| Formula | Space group | System | Theory | Remark | Result | expt. |
|---|---|---|---|---|---|---|
| Hg4SSeTe2 | P3m1 | - | LDA | - | volume 30.6 Å³ per atom | - |
| SnSiO4 | F-43m | - | SCAN | doubtful | hole mass (harmonic mean over directions) 2.566 m_e | - |
| tetragonal MnFeNi6 | P4/mmm | +1% equibiaxial strain in (100) | MACE-MPA-0 (machine-learned potential) | - | volume 11.4 Å³ per atom | - |
| hexagonal MnRh3B2C2 | P-6m2 | ε_[0001] = +2.4%, uniaxial | LDA | - | volume 9.3 Å³ per atom | - |
| tetragonal ordered Ge0.5Si2.5N4 | I-4 | 12 GPa | PBEsol | without LO-TO splitting | top optical phonon 989 cm⁻¹ | - |
| tetragonal NaBiTi2O6 | P4mm | - | SevenNet-l3i5+D3(BJ) (machine-learned potential) | - | shear modulus (Hill average) 35.19 GPa; Young's modulus (Hill average) 91.16 GPa; elastic constant C11 227.4 GPa; elastic constant C12 60.10 GPa; elastic constant C13 68.99 GPa; elastic constant C33 52.65 GPa | - |
| rhombohedral Bi2S3 | R-3m | - | PET-OMat-S+D3(BJ) (machine-learned potential) | - | shear modulus (Hill average) 19.10 GPa; Young's modulus (Hill average) 48.61 GPa; elastic constant C11 83.30 GPa; elastic constant C12 26.98 GPa; elastic constant C13 21.25 GPa; elastic constant C33 39.14 GPa | Bi2S3 (Pnma): Young's modulus = 41.5 GPa |
| fluorite-type CoSi2 | Fm-3m | -2.25% biaxial strain in the (111) plane | PBEsol | without LO-TO splitting | top optical phonon 369 cm⁻¹ | - |